First-principles data

| compound | space group | system | experimental value | method | remark | result |
|---|---|---|---|---|---|---|
| Ag2 Ca1 Se4 Sn1 | I4̄2m | - | - | PBEsol | - | ΔEf -0.59 eV per atom |
| Mn1 Si1 Zn1 | P4/nmm | - | - | OFR2 | not the ground state; doubtful: it includes the strain energy of another functional's geometry | ΔEf -0.15 eV per atom |
| C₄H₃BrN₂ | P2₁/c | at 3 GPa | - | DD-r²SCANH | - | calculated energy gap 5.41 eV |
| Ta4Se3S5 | Cm | Cm order with 50% unlike pairs | - | PET-MAD-S 1.6 (machine-learned potential) | doubtful: it includes the strain energy of another functional's geometry | E − E(Cm order, 58% unlike pairs) 0.195 meV/atom |
| Mo12 Nb1 Ta1 | R3̄ | - | - | PBEsol | - | DOS near EF (about ±0.4 eV) 0.563 states/eV per atom |
| Co3 Ga2 Mn1 | P3̄m1 | - | - | MACE-MPA-0 (machine-learned potential) | - | frequency of the lowest Γ-point optical mode (negative values denote imaginary frequencies) 92.20 cm^-1 |
| Co1 Ge4 | P3₁21 | - | - | SevenNet-0 (machine-learned potential) | - | ΔEf -0.08 eV per atom |
| cobalt monosilicide (CoSi) | C2/m | - | - | GFN1-xTB (tight binding) | - | atomic volume 12.4 Å³/atom |
| BaTiO3 | Amm2 | +3.6% shear strain between [001] and [010] | BaTiO3 (P4mm): band gap 3.3 eV (n-type) | WC | - | calculated energy gap 2.10 eV |
| Hg2 S2 Se3 Zn3 | Imm2 | - | - | PET-OMat-S (machine-learned potential) | - | frequency of the lowest Γ-point optical mode (negative values denote imaginary frequencies) 14.54 cm^-1 |
| β-indium monoselenide | - | at 1 GPa | InSe (P63/mmc) at ambient pressure: band gap 1.27 eV (300 K, optical absorption) | evGW0@PBEsol | - | calculated energy gap 1.21 eV |
| yttrium disilicate (Y₂Si₂O₇) | Fd3̄m | +1% [110] uniaxial strain | - | optB88-vdW | - | calculated energy gap 4.92 eV |
| C₁₃H₆F₄O₄Se | P2₁2₁2₁ | - | - | HSE06+D3(BJ) | - | compression modulus 9 GPa |
| Zn2GeVAs4 | I-42m | - | - | MACE-MPA-0 (machine-learned potential) | not the ground state | compression modulus 59 GPa |
| WRu4NiAl2 | R-3m | -1.2% biaxial strain in the (10-10) plane | - | HSEsol | - | DOS near EF (about ±0.2 eV) 0.449 states/eV per atom |
| O6 Ru1 Sr2 Ti1 | Fm3̄m | - | - | PET-OMat-S (machine-learned potential) | - | polycrystalline longitudinal elastic wave velocity vl 7.255 km/s; transverse elastic wave velocity in the polycrystal 4.049 km/s; elastic Debye temperature θD 581.2 K |
| F2 H1 Na1 | R3̄m | - | formation enthalpy -920.5 kJ/mol (298.15 K, evaluated thermochemical table) | PET-MAD-S 1.6 (machine-learned potential) | - | ΔEf -2.40 eV per atom |
| Ca6 Mg2 N1 | Fm3̄m | - | - | PET-OMat-S (machine-learned potential) | - | Hill shear modulus 10.66 GPa; aggregate Young's modulus Y (VRH) 28.17 GPa; elastic modulus C11 31.95 GPa; elastic modulus C12 23.33 GPa; elastic modulus C44 19.22 GPa; Voigt-Reuss-Hill Poisson ratio ν_VRH 0.321 |
| Ag1 Cu1 Li5 | Imm2 | - | - | PBEsol | - | frequency of the lowest Γ-point optical mode (negative values denote imaginary frequencies) 27.68 cm^-1 |
| C1 Co2 P2 Sr2 | C2/m | - | - | PET-OMat-S (machine-learned potential) | - | frequency of the lowest Γ-point optical mode (negative values denote imaginary frequencies) 107.3 cm^-1 |
| Co4Pd4PtNi4 | I4/m | - | - | PBEsol | - | DOS near EF (about ±0.4 eV) 1.214 states/eV per atom; electron spin polarization in an energy window around EF -63.98 %; largest local spin magnetic moment μ_spin 1.872 Bohr magnetons |
| WMoAs2Br2 | P3m1 | -1% biaxial strain in the (0001) plane | - | rev-vdW-DF2 | - | orientationally averaged effective hole mass (harmonic average) 1.391 m_e; total energy per atom referenced to zero strain 2.560 meV/atom; mean in-plane normal stress in the tension-positive convention -1.926 GPa |
| Ge1 Mn4 Te5 | R3̄m | - | - | HSE06 | not the ground state | largest local spin magnetic moment μ_spin 4.758 Bohr magnetons |
| Al4 Fe1 Sc2 Sn2 | I4/mmm | - | - | LDA | - | DOS near EF (about ±0.2 eV) 0.335 states/eV per atom |